First-principles data

| Compound | Space group | System | Functional | Remark | Formation energy per atom [eV per atom] | measured |
|---|---|---|---|---|---|---|
| AuSb2 | Pa-3 | - | PW91 | doubtful: it includes the strain energy of another functional's geometry | 0.0 | formation enthalpy -19.46 kJ/mol (298 K) |
| ZrTaTi2Si4 | Pmmm, no. 47 | - | PET-OMAD-S (machine-learned potential) | - | -0.5 | - |
| ScBi2RuO6 | R3, no. 146 | - | PBEsol | doubtful: it includes the strain energy of another functional's geometry | -1.7 | - |
| TiSnO | P3m1 | - | PBE | - | -1.5 | - |
| Zr2InC MAX phase | P63/mmc | - | SevenNet-l3i5 (machine-learned potential) | - | -0.7 | - |
| Ir2CoAl | P3m1, no. 156 | - | revTPSS | doubtful: it includes the strain energy of another functional's geometry | -0.1 | - |
| B2 W0.5Mo0.5 | Pm-3m, no. 221 | relaxed from the CsCl structure type | PBEsol | - | 0.0 | - |
| BaCaZr2O6 | P4/mmm, no. 123 | - | MACE-MPA-0 (machine-learned potential) | - | -3.3 | - |
| WTiS3Se | P3m1, no. 156 | - | r2SCAN+D3(BJ) | - | -1.1 | - |
| ordered Ta0.75Nb0.25C | P2/c, no. 13 | - | AM05 | - | -0.6 | - |
| TiCu | P63/mmc, no. 194 | - | PBEsol | - | 0.4 | TiCu (P4/nmm): formation enthalpy -19.2 kJ/mol, or -0.0995 eV/atom (powder, high-temperature calorimetry) |
| ordered Hg0.25Zn0.75Te | P3m1, no. 156 | - | PBE | - | -0.4 | - |
| GaAlNP | R3m, no. 160 | - | LDA | - | -0.6 | - |
| HfTi3Si4 | Pm | - | LDA | - | -0.9 | - |
| MgCdZn2S4 | Pm, no. 6 | - | PBEsol | - | -0.9 | - |
| W2Re2SeTe7 | Pm, no. 6 | - | LDA | doubtful: it includes the strain energy of another functional's geometry | -0.1 | - |
| Hf3ZrC3As | Pmmm, no. 47 | - | revPBE | doubtful: it includes the strain energy of another functional's geometry | -0.8 | - |
| InAgSi2O6 | I-42m, no. 121 | - | SevenNet-0 (machine-learned potential) | - | -1.7 | - |
| layered perovskite Sr2VO4 | - | - | PBEsol | - | -2.9 | - |
| aluminum thiophosphate (AlPS4) | I222, no. 23 | - | r²SCAN | doubtful: it includes the strain energy of another functional's geometry | -0.7 | - |
| ordered W0.75Mo0.25S2 | P-6m2, no. 187 | - | rev-vdW-DF2 | doubtful: it includes the strain energy of another functional's geometry | -1.0 | - |
| InGa2BSb4 | P3m1, no. 156 | - | PBE | - | 0.2 | - |
| TiTaGe2Si2 | C2 | - | SevenNet-0 (machine-learned potential) | - | -0.4 | - |
| OsRu3B8 | Amm2, no. 38 | - | SevenNet-l3i5 (machine-learned potential) | - | -0.3 | - |